| formula | space group | case | experiment | method | remark | calculated electronic band gap [eV] |
|---|---|---|---|---|---|---|
| ZnMgO2 | P3m1, no. 156 | (0001) plane strained biaxially by +1.6%, remaining dimensions unchanged | ZnMgO2 (alloy, P63mc): band gap = 4.5 eV (film) | HSE06@PBE | - | 3.22 |
| MoTaN | P4/nmm, no. 129 | (110) plane strained biaxially by -2.25%, remaining dimensions unchanged | - | DFT (PBEsol) | - | 0.00 |
| mixed-valence perovskite AuCsBr3 | - | - | band gap = 1.6 eV | PBE0@PBE | - | 1.68 |
| Na3Cs3O2Br2 | Fmmm, no. 69 | - | - | HSE06@PBE | - | 2.39 |
| Cd3MgO4 | Amm2, no. 38 | - | - | DFT-LDA | - | 0.30 |
| β-Li3PO4 | Pmn21 | +0.75% biaxial strain in the (100) plane | unstrained Li3PO4 (Pnma): optical gap = 8.37 eV (single crystal, 78 K, optical absorption edge at K = 100 cm-1) | HSE06@PBE | - | 7.63 |
| TlGaSe2 | I4/mcm | - | TlGaSe2 (C2/c): band gap = 1.93 eV | DFT (r2SCAN) | - | 0.85 |
| Ba2TiSnO6 | Fm-3m | at 9 GPa | - | PBE0 | - | 5.57 |
| AlSc3Y2N6 | Cm, no. 8 | - | - | DFT (PBE) | - | 0.32 |
| cinnabar-type HgTe | - | - | HgTe (F-43m): band gap = 0.0 eV (300 K) | GW (G0W0 from PBE) | - | 0.72 |
| InGaS2 | - | sheet, on the lattice of InGaSe2 | - | r2SCAN+D4 | - | 1.55 |
| WTeO6 | R-3, no. 148 | +3% (0001) biaxial strain | - | DFT-LDA | - | 1.31 |
| cubic BaSnO3 | Pm-3m | +2% biaxial strain in the (111) plane | unstrained BaSnO3 (perovskite, Pm-3m): band gap = 3.1 eV | HSE06@PBE | - | 2.20 |
| NbAs | I4_1md, no. 109 | +1% (001) biaxial strain | unstrained NbAs (I41md): band gap = 0 eV (metallic, no gap) | DFT (PBEsol) | - | 0.00 |
| Hg3SnSe2Te2 | Pm, no. 6 | - | - | DFT (r2SCAN) | - | 0.00 |
| AuSbO2 | R-3m | - | - | DFT (PBE) | doubtful: the gap is so narrow that the bands may be crossed or inverted | 0.05 |
| Ga2IrLi | Fm-3m, no. 225 | +1.5% (001) biaxial strain | unstrained Ga2IrLi (Fm-3m): band gap = 0 eV (a metal, no gap) | vdW-DF-C09 | - | 0.00 |
| CuCo7Nb4 | P2/m, no. 10 | under uniaxial strain of +1.5% in the [001] direction, other dimensions fixed | - | RPBE | - | 0.00 |
| ScGaN2 | R-3m | on the lattice of ScInN2 | - | PBE0 | - | 2.47 |
| PbLi8O6 | R-3, no. 148 | pressure: 2.5 GPa | - | PBE0@PBE | - | 4.96 |
| Mo3WO12 | Pm, no. 6 | uniaxially strained by -1.5% along [100] | - | HSE06@PBE | - | 2.67 |
| ZrLu | Cm, no. 8 | uniaxially strained by -2.4% along [010] | - | DFT (PBEsol) | - | 0.00 |
| WSeTe | P-6m2, no. 187 | -1.5% (0001) biaxial strain | - | PBE+D3(BJ) | - | 0.59 |
| LuScLa2O6 | Pm, no. 6 | - | - | r2SCANh | - | 4.70 |
| Sn2Ni5Pd | Pmm2, no. 25 | - | - | DFT (PBE) | - | 0.00 |
| Ni6Pd2Ge7Si | Pm, no. 6 | +0.5% (001) biaxial strain | - | rSCAN | - | 0.00 |
| SiO2 | I4_1/amd, no. 141 | - | SiO2 (hexagonal, P3121): band gap = 8.9 eV (direct) | TASK | - | 8.58 |
| GaNa3F6 | Fm-3m, no. 225 | - | - | AM05 | - | 5.67 |
| CSi3 | P3m1, no. 156 | uniaxially strained by -2.4% along [0001] | - | GFN1-xTB (tight binding) | - | 0.00 |
| diaspore (HAlO2) | - | - | - | HSE06@PBE | - | 7.85 |
| GeSiO4 | Cc, no. 9 | -1% (100) biaxial strain | - | HSE06@PBE | - | 6.64 |
| Zr2TiHfS8 | C222, no. 21 | +1.5% (100) biaxial strain | - | DFT (PBE) | - | 0.22 |